Simulation summary

Hg8Mo3O13 (P-1) was studied in r2SCAN+rVV10, where its cell volume per atom equals 16.9 A^3/atom. Within DFT-r2SCAN, CaNiBN (P4/nmm) is found to have a cell volume per atom of 11.7 A^3/atom. CaCu2H6Na (P4/mmm) was studied in DFT-r2SCAN, where its cell volume per atom equals 8.9 A^3/atom. C4Si19 (I-43m) was studied in DFT-r2SCAN, where its cell volume per atom equals 17.4 A^3/atom. Within DFT-r2SCAN, AlF6LiMg (P-31c) is found to have a cell volume per atom of 9.8 A^3/atom. Within DFT-r2SCAN, PdPtSe2 (Pmmm) is found to have a cell volume per atom of 21.8 A^3/atom. Within DFT-r2SCAN, hexagonal perovskite BaNiO3 is found to have a cell volume per atom of 13.2 A^3/atom. Measurements on it find a volume of 13.20 Å³/atom (diffraction). Al3BO6 (Pnma) was studied in DFT-r2SCAN, where its cell volume per atom equals 8.2 A^3/atom.